Simulation summary

| crystal | symmetry | measured | theory | result |
|---|---|---|---|---|
| fcc nickel | - | C12 = 153 GPa (298 K), C44 = 118.5 GPa (single crystal, magnetically saturated), ordered moment = 0.62 μB (for Ni, neutron scattering) | PBE | elastic constant C12 159.6 GPa; elastic constant C44 132.4 GPa; largest on-site spin moment 0.688 μB |
| cobalt | Fm3̄m | C12 = 160 GPa (298 K), C44 = 92 GPa (298 K), Poisson's ratio = 0.337 (β (fcc), 298 K); Co (P63/mmc): longitudinal speed of sound = 5.827 km/s (298 K); Co (cubic close-packed (fcc), nanocrystalline, Fm-3m): ordered moment = 1.8 μB (film, 21.6 nm, for Co, 300 K, SQUID magnetometry); Co (fcc + hcp): transverse speed of sound = 2.98 km/s (polycrystal, cast, mixed 33% fcc and 67% hcp) | PBE+rVV10L | elastic constant C12 182.1 GPa; elastic constant C44 152.2 GPa; largest on-site spin moment 1.634 μB; isotropic Poisson ratio (VRH) 0.295; longitudinal acoustic velocity (polycrystalline average) 6.315 km s⁻¹; S-wave velocity of the polycrystalline material 3.403 km s⁻¹ |